Simulation summary

Crystal  Symmetry  Case  Theory  Remark  Result  lab value
Ru4ZnGa5  P4/mmm  -  DFT-HSE06  -  calculated band gap 0.00 eV  -
La2CF2  R-3m  -  r2SCAN+D3(BJ)  -  density 5.918 g/cm³; mean distance to the nearest neighbour 2.535 Å; lattice constant a 3.859 Å; lattice constant c 21.39 Å; mean distance from the La site to its 6 nearest neighbours 2.590 Å  -
CaBaNH  P63mc  -  DFT-HSE06  doubtful: the step to a band edge, which was taken from another method's bands, may not hold here  calculated band gap 2.72 eV  -
hexagonal dichromium nitride  -  at 16 GPa  DFT-r2SCAN  -  volume 9.1 Å³/atom  Cr2N (P-31m) at ambient pressure: volume = 9.97 Å³/atom (diffraction)